First-principles data

When a (010)-oriented CdHgZnTe3 surface [Imm2, #44] (9.2 Å thick film) is calculated with GGA-PBE, the ionization potential is 5.1 eV.
We ran r²SCAN on Li3BN2 [I41/amd] (remark: doubtful: it includes the strain energy of another functional's geometry) and found that its energy of formation is -0.9 eV per atom. Measurements on Li3BN2 (P42/mnm) find a formation enthalpy of -0.9233 eV/atom (high-temperature oxide melt drop solution calorimetry).
When the (11-20) surface of LuCuS2 [P3m1] (5.7 Å film) is calculated with PET-OMAD-S (machine-learned potential), the surface energy is 0.8 J/m².
We ran r²SCAN on K2WBr5Cl [I4mm, #107] (remark: doubtful) and found that its density of states within about 0.4 eV of the Fermi level is 0.745 states/eV per atom.